Crystal	Space group	Case	Theory	Remark	Result	experiment
tetragonal Cu2InBS4	I-4, no. 82	-	derived from AFQMC on cohesion (with the RPA's size correction)	-	correlation part of the cohesive energy 1.81 eV atom⁻¹	-
Cd4TeSe2S	I-42m	-	r2SCAN+rVV10	-	calculated bandgap 1.08 eV	-
tetragonal CuGa2AsS2	I-4m2, no. 119	-	DFT-r2SCAN	-	bulk modulus B0 80 GPa	-
tetragonal NdFeSi3	I4mm, no. 107	-	DFT-r2SCAN	4f moments left out	magnetic moment 0.00 μ_B/atom	-
monoclinic Cu2HgGeTe2Se2(100) surface	C2, no. 5	-	r2SCAN+rVV10	-	VBM depth below vacuum 4.86 eV	-
L10 FePt	P4/mmm	-	DFT-r2SCAN	-	formation energy from the elements -0.34 eV atom⁻¹	formation enthalpy = -45.9 kJ/mol (give or take 0.02)
orthorhombic Hf3Co2Si3	Cmcm, no. 63	-	PBEsol+DMFT at 600 K with a fixed double counting, paramagnetic	-	DMFT spectral gap in the paramagnetic state 0.0 eV; m*/m_band (DMFT) 1.22; electronic specific heat coefficient γ per formula unit from dynamical mean-field theory 22.4 mJ/(mol K²); instantaneous on-site magnetic moment m_inst (DMFT) 1.39 Bohr magnetons; long-time local moment from DMFT 0.20 Bohr magnetons	-
orthorhombic Ba2Sc2O5	Ima2, no. 46	-	DFT-HSE06	-	calculated bandgap 4.21 eV	-
monoclinic BaBiO3	C2/m, no. 12	-	DFT-r2SCAN	-	magnetic moment 0.00 μ_B/atom	-
CaO	-	-	diffusion Monte Carlo on cohesion (with LDA's fixed nodes)	-	cohesive energy E_coh from diffusion quantum Monte Carlo 5.51 eV atom⁻¹	cohesive energy = 5.5 eV per atom (from formation heats)
orthorhombic TiNiH3	Cmcm, no. 63	-	DFT-r2SCAN	-	mean atomic volume 6.8 A^3/atom	-
η-Mn3N2(114) surface	I4/mmm, no. 139	-	DFT-r2SCAN	-	electron work function 3.74 eV	-
monoclinic Zn2Si2As3P	C2, no. 5	-	DFT-r2SCAN	-	calculated bandgap 1.42 eV	-
cubic Sc2Ni6B	Fm-3m, no. 225	-	DFT-r2SCAN	-	G 15 GPa; elastic modulus (E) 44 GPa	-
tetragonal Al2SbAs(110) surface	I-42d, no. 122	-	r2SCAN+rVV10	-	surface energy σ 0.84 J/m^2	-
Sn4TeS3	Pm	(100) surface	r2SCAN+rVV10	-	surface energy σ 0.32 J/m^2	-
SrMg2Sb2	P-3m1	-	r2SCAN+rVV10	-	G 30 GPa; elastic modulus (E) 72 GPa	-
Ti3Co5	Im-3m	-	DFT-r2SCAN	-	calculated bandgap 0.00 eV	-
tetragonal MgBeSi2As4	I-4, no. 82	-	the RPA on formation and cohesion (on r2SCAN's orbitals)	from grey As	RPA formation energy -0.32 eV atom⁻¹	-
tetragonal Cr3PdN	P-4m2, no. 115	-	DFT-r2SCAN	-	formation energy from the elements -0.38 eV atom⁻¹	-
cubic perovskite KMgH3(310) surface	-	-	DFT-r2SCAN	-	surface energy σ 0.58 J/m^2	-
rhombohedral InF3(11-23) surface	R-3c, no. 167	-	DFT-r2SCAN	-	surface energy σ 0.65 J/m^2	-
monoclinic Cs4V2O7	C2/m, no. 12	-	r2SCAN+U	-	formation energy from the elements -2.39 eV atom⁻¹	-
rhombohedral HgZnO2	R-3m, no. 166	-	DFT-HSE06	-	calculated bandgap 2.23 eV	-